Simulation summary

crystal & symmetry & system & observed & functional & result \\
\hline
B3 AlAs & - & biaxially strained by -1.5% in the (001) plane & unstrained AlAs (F-43m): smallest direct gap = 3.02 eV (at room temperature) & HSE06 hybrid DFT & calculated E$_{g}$^dir 2.968 eV \\
SiS$_{2}$ & P4$_{2}$/nmc, tetragonal & fixed GeS$_{2}$ cell & - & rev-vdW-DF2 & calculated E$_{g}$^dir 1.773 eV \\
zinc-blende GaN & - & 4 GPa & GaN (P63mc) at ambient pressure: volume = 11.52 Å³/atom (diffraction) & DFT (PBEsol) & atomic volume 11.1 A^3/atom \\
intermetallic Zr$_{3}$Cu$_{2}$AuAl$_{3}$ & P$\bar{6}$2m, hexagonal & - & - & PET-MAD-S 1.6 (machine-learned potential) & E$_{f}$ -0.51 eV per atom \\
intermetallic InAuSn & F$\bar{4}$3m, cubic & fixed InNiSn cell & - & r²SCAN+rVV10 & mean density of states in a window of roughly ±0.2 eV centred on E$_{F}$ 0.228 states/eV per atom; Fermi velocity averaged over the Fermi surface 11.87 10⁵ m/s \\
HfZrS$_{3}$Se & P3m1, trigonal & - & - & SCAN+rVV10 & electron band mass 0.68 m0 \\
WTiGeSi$_{3}$ & P4mm, tetragonal & - & - & DFT (PBEsol) & E$_{f}$ -0.39 eV per atom \\
Al$_{4}$InPAs$_{4}$ & Imm2, orthorhombic & - & - & r²SCAN+SOC & E$_{f}$ -0.59 eV per atom \\